crystal & symmetry & system & functional & remark & highest optical phonon frequency at Γ [cm^-1] & experimental value \\
\hline
Pt5Au & Cmmm & - & MACE-MPA-0 (machine-learned potential) & without LO-TO splitting & 167 & - \\
tetragonal YNbO4 & I4_1/a & under biaxial strain of +2.4% in the (001) plane & r²SCAN & without LO-TO splitting & 784 & unstrained YNbO4 (M fergusonite (monoclinic), C2/c): highest zone-centre phonon 815 cm⁻¹ (powder, Raman-active modes only, Raman spectroscopy) \\
Cu5Sn & C2 & - & r²SCAN & without LO-TO splitting & 234 & - \\
Nb6Cr & C2/m & +1% strain along the [100] axis, no transverse cell relaxation & r²SCAN & without LO-TO splitting & 226 & - \\
cuprite Cu2O & - & +3% [110]/[001] shear strain & LDA & without LO-TO splitting & 701 & unstrained Cu2O (Pn-3m): highest zone-centre phonon 79 meV (Γ4- (Γ15-) mode) \\
NbB4 & P6_3/mmc & - & HISS+SOC & without LO-TO splitting & 976 & - \\
ordered Ti4FeZn0.5Cd0.5 & I4/mmm & - & GGA-PBEsol & without LO-TO splitting & 341 & - \\
MgCaScIn & F-43m & - & AM05 & without LO-TO splitting & 231 & - \\
BaSe2S & P-42_1m & ε_[100] = -3%, uniaxial & PET-OMat-S (machine-learned potential) & without LO-TO splitting & 351 & - \\
La2PtAl3 & R-3m & at 0.5 GPa & r²SCAN & without LO-TO splitting & 311 & - \\
TaNbN & P4/nmm & - & r²SCAN & without LO-TO splitting & 564 & - \\
TaS2 & R-3m & - & LDA & without LO-TO splitting & 384 & TaS2 (2H, P63/mmc): highest zone-centre phonon 404 cm⁻¹ (single crystal, 300 K, Raman spectroscopy) \\
Sr2CdSb2 & Cmc2_1 & - & r²SCAN & without LO-TO splitting & 153 & - \\
Mo3Al & Immm & - & MACE-MPA-0 (machine-learned potential) & without LO-TO splitting & 290 & - \\
Ag2HgCl2Br2 & C2 & - & PET-OMAD-S+D3(BJ) (machine-learned potential) & without LO-TO splitting & 235 & - \\
Pt3Pd3Ge2Si & P-6 & - & PET-OMAD-S (machine-learned potential) & without LO-TO splitting & 359 & - \\
CsRbLi2Zn2O4 & C222 & -2% uniaxial strain along [001] & r2SCAN+D3(BJ)-ATM & without LO-TO splitting & 579 & - \\
LaHfNbO6 & P-31c & under biaxial strain of -1% in the (0001) plane & GGA-PBEsol & without LO-TO splitting & 715 & - \\
SnPb3Se2Te2 & Fmm2 & - & LDA & without LO-TO splitting & 117 & - \\
ZrMo2Se8 & C2/m & - & rVV10 & without LO-TO splitting & 310 & - \\
LaInO3 & P6_3/mmc & under biaxial strain of -2.4% in the (0001) plane & GGA-PBEsol & without LO-TO splitting & 608 & - \\
Nb2VZn & P4/mmm & - & GGA-PBEsol & without LO-TO splitting & 268 & - \\
Hf3Sb & Pm-3m & - & BEEF-vdW & without LO-TO splitting & 155 & - \\
Ga2TeSe & P-6m2 & - & r2SCAN+D3(BJ) & without LO-TO splitting & 299 & - \\